Calculated properties

ZrTaSi4 (Pm); PBE; computed band gap: 0.00 eV
GeSiO4 (110) (I41md), 8.6 Å film; LDA; computed band gap: 2.95 eV
AlInSc2O6 (R3); HSEsol; computed band gap: 5.17 eV
HfPtSe4, free-standing 2D crystal; PBE0@PBE; computed band gap: 2.17 eV
Ge3C (P63mc), (10-10) surface, 12.5 Å film; PBEsol; computed band gap: 0.00 eV
rutile TiO2; HSE06; computed band gap: 3.32 eV; vs measured: band gap = 3.05 eV (rutile)
Ti2GeSi3 (010) (P2/c), 8.3 Å film; r2SCAN; computed band gap: 0.00 eV
Bi3SbSe3Te3 (Cm); PBE+D3(BJ); computed band gap: 0.29 eV